C1 Si1 Ti2 in R3̄m, No. 166, (101̄0) plane strained biaxially by +0.75%; DFT (PBEsol); lattice constant a: 3.019 Å; lattice constant c: 19.43 Å; density: 4.384 g/cm³; mean distance to the nearest neighbour: 2.249 Å; shortest distance from C to its first shell of neighbours: 2.096 Å; longest distance from C to its first shell of neighbours: 2.106 Å
Ge2 In1 O6 Ta1 in Fm3̄m, No. 225; DFT-LDA; calculated smallest direct gap: 1.632 eV
Bi5SbSe2Te7 in P3m1; rVV10; volume: 34 Å³ per atom
ordered GaAs₀.₅Sb₀.₅ in Pmm2, No. 25; r2SCAN meta-GGA; energy of formation: -0.3 eV per atom
wurtzite CdS; DFT-LDA; mean electron mass: 0.10 electron masses [lab value: electron mass 0.2 m_e (at Γ)]
CsI in Fm-3m, +1.5% biaxial strain in the (001) plane; DFT (PBEsol) (remark: without LO-TO splitting); top optical phonon: 65 cm⁻¹ [lab value: unstrained CsI (Pm-3m): highest zone-centre phonon 63.7 cm⁻¹ (give or take 1.7)]
CoCu in C2/m, C2/m order; PET-OMat-S (machine-learned potential); volume: 11 Å³ per atom
Cu6 Nb1 Ta1 Te8 in P4̄2m, No. 111; HSE06 hybrid DFT; calculated smallest direct gap: 1.932 eV